DFT results

compound, space group, system, measured, theory, volume [Å³ per atom]
Cu4In4Se7S, Imm2, -1.2% uniaxial strain along [010], -, DFT-PBEsol, 23.6
Au5Zn4Ge, No. 123, at 4 GPa, -, DFT-HSE06, 15.9
ScNiCr2O6, R3, -2.4% uniaxial strain along [11-20], -, DFT-r2SCAN, 9.9
Ti2Ag5, No. 139, -, -, EAM (force field), 17.4
Ca2Rh3Pt, R-3m, at 2.5 GPa, -, DFT-r2SCAN, 17.6
ordered In0.375Ga0.625As, No. 160, R3m order with 12% unlike pairs, -, DFT-r2SCAN, 24.9
NbAu2, P6/mmm, -, volume = 16.89 Å³/atom (diffraction), DFT-PBEsol, 17.0
Co2PdFe4, No. 107, -, -, DFT-PBEsol, 11.6
Hf2Ti2NbN5, No. 166, -, -, r²SCAN+SOC, 10.6
Hf4InSn, No. 65, -, -, DFT-r2SCAN, 21.6
Sb4O2S2TeSe, No. 2, P-1 order with 100% unlike pairs, -, MACE-MPA-0+D3(BJ) (machine-learned potential), 23.2
UBi2O6, No. 164, +3% biaxial strain in the (0001) plane, -, r²SCAN+D4, 14.2
TiZnPb2, No. 123, -, -, optB86b-vdW, 22.0
ordered Ga0.8Al0.2P, No. 119, at 4.5 GPa, -, DFT-PBEsol, 19.2
Ga4AlBN6, No. 146, -, -, DFT-PBEsol, 10.1
C6Cl4O6Ru2, No. 12, at 2 GPa, -, DFT (LDA), 14.7
AsS, No. 15, at 1.5 GPa, AsS (C2/c) at ambient pressure: volume = 25.08 Å³/atom (diffraction), rev-vdW-DF2, 22.6
MoWCoNi2Si4, C2, at 4 GPa, -, PET-MAD-S 1.6 (machine-learned potential), 13.7
SeBr3, No. 8, at 1 GPa, -, rev-vdW-DF2, 29.0
La2Zn5Ga3, No. 115, -, -, DFT-PBEsol, 19.0
TaO2, No. 14, -, TaO2 (I41/a): volume = 11.31 Å³/atom (diffraction), MS0, 11.6
TiCo8, No. 139, -1.6% uniaxial strain along [001], -, DFT-PBEsol, 10.7
MgPb3Sn2Se6, No. 156, -, -, DFT-PBEsol, 26.4
ordered Mg0.5Zn1.5La, No. 123, -, -, SevenNet-0 (machine-learned potential), 23.6
Li9NS3, Pm-3m, -, -, DFT (LDA), 11.9
LaGaN2, No. 152, -, -, DFT-r2SCAN, 15.2
ordered In0.6Al0.4P0.4As0.6, No. 44, -, -, PET-MAD-S 1.6+D3(BJ) (machine-learned potential), 24.7
MgGeP2, No. 122, +2% biaxial strain in the (001) plane, -, PBEsol+D3, 21.7
C3H12AlN, No. 160, at 1 GPa, -, optB88-vdW, 8.5
cubic Pb2ScNbO6, -, -, -, DFT-HSE06, 13.4
hexagonal Mn3Sn, -, -, volume = 15.77 Å³/atom (diffraction), BEEF-vdW, 15.4
BaLi4Y4, No. 139, -, -, DFT-PBEsol, 29.2